Simulation summary

Q: What does DFT (PBEsol) give for Ag₂PdSn [Pm] (-1.5% equibiaxial strain in (100))?
A: The density of states within about 0.2 eV of the Fermi level is 0.346 states/eV per atom, the energy relative to the unstrained cell is 4.204 meV/atom and the mean in-plane stress, positive in tension is -2.601 GPa.

Task: estimate the PBE+D3(BJ) result for GaB₃N₃As [Pmm2].
Answer: mean electron mass 0.48 electron masses

Task: estimate the DFT (PBE) result for HfTi2Nb2N5 [R3m] (+2% uniaxial strain along [0001], other dimensions held).
Answer: energy relative to the unstrained cell 5.801 meV/atom and uniaxial stress, positive in tension 8.872 GPa

Q: What does DFT (PBEsol) give for tetragonal Fe2As [P4/nmm]?
A: The net moment is 1.10 μB per atom.

Task: estimate the LAK result for MgZnTe2 [R3m].
Answer: volume 32.4 Å³ per atom

Task: estimate the PW91 result for Pb₂HfTiO₆ [Pmm2].
Answer: energy of formation -2.53 eV per atom

Task: estimate the DFT (PBE) result for KAgSiF₆ [F4̄3m].
Answer: lattice constant a 8.377 Å, density 3.266 g/cm³ and mean distance to the nearest neighbour 1.944 Å

Task: estimate the DFT (PBE) result for CaTaO3 [Pm-3m].
Answer: density 6.860 g/cm³, mean distance to the nearest neighbour 2.178 Å, lattice constant a 4.023 Å and mean distance from the Ca site to its 12 nearest neighbours 2.845 Å

Q: What does PET-OMat-S+D3(BJ) (machine-learned potential) give for LGSe [Pmn2₁]?
A: The energy relative to the I-42d order is 77.61 meV/atom.

Q: What does DFT (PBE) give for GST124 [R3̄m] (+1% equibiaxial strain in (0001)) (remark: doubtful)?
A: The density of states within about 0.2 eV of the Fermi level is 0.353 states/eV per atom.

Task: estimate the DFT (PBEsol) result for LiAg₃O₂ [Ibam] (+0.75% equibiaxial strain in (001)).
Answer: lattice constant a 5.965 Å, lattice constant b 9.874 Å, lattice constant c 5.609 Å, density 7.289 g/cm³, mean distance to the nearest neighbour 2.062 Å and shortest distance from Ag to its first shell of neighbours 2.105 Å
In the lab, LiAg3O2 (Ibam) shows a = 5.974, b = 9.945, c = 5.694 Å (diffraction, on the paper's own axes). In the lab, unstrained LiAg3O2 (Ibam) shows a density of 7.04 g/cm³.

Q: What does DFT (PBEsol) give for TiVSi₂ [Immm] (uniaxial strain ε = +1% along [001])?
A: The density of states within about 0.2 eV of the Fermi level is 0.644 states/eV per atom, the mean Fermi velocity is 4.036 10⁵ m/s, the energy relative to the unstrained cell is 0.508 meV/atom and the uniaxial stress, positive in tension is 1.134 GPa.